DFT results

Q: What does r²SCAN give for tetragonal Ba5Sb2OSe (space group P4/mmm)?
A: The directional harmonic mean hole mass ⟨1/mh*⟩⁻¹ is 0.285 m0.

Task: estimate the GGA-PBEsol result for orthorhombic MoCu3S4 (space group Imm2).
Answer: magnetization M 0.04 μB/atom

Task: estimate the revTPSS result for cubic Ta6PdPt (space group Pm-3).
Answer: formation energy -0.28 eV/atom

Q: What does r²SCAN give for tetragonal Bi2Se3 (space group P-42_1c)?
A: The mass density is 6.448 g/cm^3, the avg. NN distance rNN is 2.768 Å, the a-axis lattice constant is 9.683 Å, the cell length c is 7.195 Å and the mean radius of the first coordination shell around the selenium site is 2.857 Å.
Experimentally, Bi2Se3 (tetradymite, R-3m) has a density of 7.51 g/cm³.

Q: What does HSE give for tetragonal AuPbSeF (space group P4/nmm)?
A: The theoretical Eg (direct) is 1.684 eV and the directional harmonic mean hole mass ⟨1/mh*⟩⁻¹ is 0.406 m0.

Q: What does r²SCAN give for PbZrO3 (space group R-3c)?
A: The volume per atom is 14.2 Å3/atom.
In the lab, PbZrO3 (Pbam) shows a volume of 14.25 Å³/atom (300 K, diffraction).

Task: estimate the r²SCAN result for Ca3FeRuO8 (space group R3m).
Answer: volume per atom 13.1 Å3/atom

Task: estimate the HSE result for orthorhombic Pt2Pd3Ni3 (space group Pmmm) (remark: doubtful).
Answer: volume per atom 14.0 Å3/atom

Task: estimate the r²SCAN result for post-perovskite MgGeO3 (space group Cmcm) ((100) in-plane biaxial strain of -1%).
Answer: a-axis lattice constant 2.817 Å, b lattice parameter 9.242 Å, cell length c 6.862 Å, mass density 5.388 g/cm^3, avg. NN distance rNN 1.921 Å and shortest bond length from Ge to its first coordination sphere 1.882 Å
In experiments on unstrained MgGeO3 (ilmenite, R-3), the density is 4.97 g/cm³.

Q: What does PET-OMAD-S (machine-learned potential) give for tetragonal LiAlSe2 (space group I-42d) (uniaxial strain ε = -1.6% along [100])?
A: The strain energy is 0.602 meV per atom and the applied uniaxial stress (σ > 0 for tension) is -0.522 GPa.

Task: estimate the PET-OMAD-S (machine-learned potential) result for hexagonal Ag6ZnGa (space group P-6m2) (remark: without LO-TO splitting).
Answer: top zone-centre optical mode 189 cm-1

Q: What does MACE-MPA-0 (machine-learned potential) give for tetragonal Ti4Mn3Rh (space group P4/mmm) (uniaxial strain ε = -4.5% along [110])?
A: The strain energy is 14.93 meV per atom and the applied uniaxial stress (σ > 0 for tension) is -7.670 GPa.